- Ti3NbCo2 (No. 42): DFT-PBE energy of formation -0.24 eV/atom
- CsRb2KS4 (Pmm2): G0W0@HSE06 least direct gap by G0W0 from HSE06 4.36 eV, excess of the least direct gap over the band gap by G0W0 from HSE06 0.16 eV
- Dy3Tl5 (No. 63): DFT-PBE density 11.53 g/cm³, energy above competing phases -14 meV/atom, states at Fermi level 0.57 per eV per atom
- CsTlSe (C2/m): DFT-PBE density 5.28 g/cm³, energy above competing phases -52 meV/atom, cohesive energy 2.56 eV/atom
- Mg7Al2O10 (No. 12): r²SCANh theoretical band gap 5.62 eV
- EuAgBi (No. 194): DFT (r2SCAN) volume 28.6 Å³/atom; vs measured: volume 27.94 Å³/atom (diffraction)
- FeIrGeAs (No. 11): DFT (r2SCAN) largest atomic moment 2.16 μB, magnetisation 0.00 T, size of the spin polarisation at Fermi level 0.0 %, lead of parallel spins over the best other order -154 meV per magnetic atom
- Be3N2 (P63/mmc): r²SCAN+rVV10 net moment 0.00 μB/atom